Q: What does DFT-PBEsol give for orthorhombic AuTe2Cl (#63) (under 1 GPa)?
A: The atomic volume is 25.6 Å3/atom.
Experiment gives AuTe2Cl (Cmcm) at ambient pressure a volume of 26.16 Å³/atom (diffraction).